Calculated properties

Within MS0, ZrWO$_4$ (space group #141) (remark: doubtful: it includes the strain energy of another functional's geometry) is found to have a formation energy from the elements of -2.45 eV/atom.
Sn incorporated on the Si sublattice (Sn$_\text{Si}$) (next to 6 Ni and 2 Si) in PtNi$_3$Si$_4$ (space group #11) (substitution level 1/16) was studied in GGA-PBEsol, where its density of states within about 0.4 eV of the Fermi energy equals 0.291 states/eV per atom.
Within r2SCAN meta-GGA, a (11$\bar{2}$0)-oriented TaMo$_5$ surface (space group #164) (film thickness 8.9 Å) is found to have a computed band gap of 0.00 eV.
Within r2SCAN+D3(BJ), kesterite Cu2ZnGeS4 (space group I-4) is found to have a computed largest spacing between adjacent energy levels near the Fermi level of 1.013 eV and a computed energy gap between occupied and unoccupied states of 1.013 eV. In experiments on Cu2ZnGeS4 (I-4), the band gap is 2.11 eV (10 K, optical transmission).
Mo incorporated on the vanadium sublattice (Mo$_\text{V}$) (site 1 of 2) in TiTaV$_2$O$_6$ (space group #146) (substitution level 1/8) was studied in r2SCAN meta-GGA, where its length of lattice vector a equals 5.086 Å, its cell parameter along the c axis equals 14.46 Å, its average bond length at the dopant site (6 nearest neighbors) equals 2.146 Å and its volume change per atom equals -0.137 %.
a (001)-oriented Nb$_2$W surface (space group #139) (film thickness 19.4 Å) was studied in HSE03, where its density of states within about 0.2 eV of the Fermi energy equals 0.831 states/eV per atom.
Within r2SCAN meta-GGA, a neutral vacant Pd site (Va$_\text{Pd}$) (14-fold site) in Pd$_3$Ni$_3$Ag$_2$Sn$_4$ (space group #10) (24-atom cell, μ$_i$ = μ$_i$(pure element)) is found to have an E$_f$ of 0.80 eV.
La2AlGa (space group Cmcm) was studied in PET-OMAD-S (machine-learned potential), where its V/N equals 24.7 Å^3/atom.
PtTe (space group R-3m) was studied in rev-vdW-DF2, where its density of states within about 0.4 eV of the Fermi energy equals 0.459 states/eV per atom.
a (100)-oriented InGaPSb surface (space group #25) (film thickness 18.9 Å) was studied in r2SCAN+rVV10, where its E$_{vac}$ − E$_{VBM}$ equals 4.64 eV.
A neutral Pt-on-Au antisite defect (Pt$_\text{Au}$) in Sr$_2$Pt$_3$AuSi$_4$ (space group #115) (supercell of 40 atoms) was studied in r2SCAN meta-GGA, where its density of states within about 0.4 eV of the Fermi energy equals 0.404 states/eV per atom.
RbNbCl$_6$ (space group #148) was studied in GGA-PBEsol, where its formation energy from the elements equals -1.55 eV/atom.
I incorporated on the Se sublattice (I$_\text{Se}$) (site 2 of 2) in Pb$_6$SSe$_2$Te$_3$ (space group #156) (substitution level 1/8) was studied in r2SCAN meta-GGA, where its length of lattice vector a equals 4.496 Å, its cell parameter along the c axis equals 21.95 Å, its average bond length at the dopant site (6 nearest neighbors) equals 3.344 Å and its volume change per atom equals 1.404 %.
Sn substituting for As (site 1 of 3) in In2Ga3As3Sb2 (space group Cm) (1 in 9) was studied in r2SCAN meta-GGA, where its computed energy gap between occupied and unoccupied states equals 0.000 eV.
Within GGA-PBEsol, a (101)-oriented IrPtSn$_4$ surface (space group #123) (film thickness 3.7 Å) (remark: doubtful) is found to have a density of states within about 0.2 eV of the Fermi energy of 0.670 states/eV per atom.
Within HSE06 hybrid DFT, Ca$_2$MgTe$_3$ (space group #71) is found to have a V/N of 30.4 Å^3/atom.